In experiments on PbBi2S4 (Pnma), the volume is 25.19 Å³/atom (diffraction). We ran r²SCAN on PbBi2S4 [R-3m, No. 166] (ISPIN = 1) and found that its mean atomic volume is 27.1 A^3/atom. When AlN (P63mc) is measured, the volume is 10.43 Å³/atom (diffraction). When aluminum nitride [R-3c, No. 167] is calculated with r²SCAN, the mean atomic volume is 15.9 A^3/atom. We ran r2SCAN+rVV10 on NbV2Se6 [P-31m, No. 162] and found that its mean atomic volume is 21.4 A^3/atom. We ran r²SCAN on Zr2Nb6In [I4/mmm, No. 139] and found that its mean atomic volume is 19.5 A^3/atom. We ran r²SCAN on Cs2ZrTe3 [P21/c] and found that its mean atomic volume is 42.9 A^3/atom. We ran r2SCANh on ZrZnPN [P3m1] and found that its mean atomic volume is 15.6 A^3/atom. We ran GGA-PBEsol on Zr2Nb2Zn [I4/mmm, No. 139] and found that its mean atomic volume is 18.6 A^3/atom. We ran r²SCAN on KZnN [P63/mmc, No. 194] and found that its mean atomic volume is 16.4 A^3/atom. When Ti3CdC2 [R3m, No. 160] is calculated with r²SCAN, the mean atomic volume is 13.3 A^3/atom. We ran r²SCAN on Ca5Ni2In [I4/mcm, No. 140] and found that its mean atomic volume is 27.3 A^3/atom. When SbOF2 [C2/c] is calculated with r2SCAN+rVV10, the mean atomic volume is 16.2 A^3/atom. When CdIn2SnP4 [I-4] is calculated with r2SCAN+rVV10, the mean atomic volume is 25.3 A^3/atom. We ran r²SCAN on GaAl(BO3)2 [R-3] and found that its mean atomic volume is 8.2 A^3/atom. Measurements on TeSeO4 (P1) find a volume of 15.14 Å³/atom (diffraction). When TeSeO4 [P42/m] is calculated with r2SCAN+rVV10, the mean atomic volume is 15.1 A^3/atom. When ordered Cd0.5Zn0.5Sb2 [P21/c, No. 14] is calculated with r2SCAN+rVV10, the mean atomic volume is 32.7 A^3/atom. When Tm8CAs6 [Fm-3m, No. 225] is calculated with r²SCAN, the mean atomic volume is 23.8 A^3/atom.